DFT results

With DFT-r2SCAN, we obtain for hafnium orthosilicate (HfSiO4) [I41/amd, no. 141] a direction-averaged CLTE at 300 K (full QHA with r2SCAN) of 2.8 10⁻⁶/K and a proportion of the positive part of the thermal expansion coefficient α at 300 K cancelled by phonons with Grüneisen parameter γ < 0, from the r2SCAN functional of 15 %. When it is measured, the linear thermal expansion coefficient is 3.6 10⁻⁶/K (298 to 1573 K, XRD).
Calculations on Hf4BN3 [Pm-3m, no. 221] with DFT-r2SCAN yield a direction-averaged CLTE at 300 K (full QHA with r2SCAN) of 6.9 10⁻⁶/K and a proportion of the positive part of the thermal expansion coefficient α at 300 K cancelled by phonons with Grüneisen parameter γ < 0, from the r2SCAN functional of 0.00 %.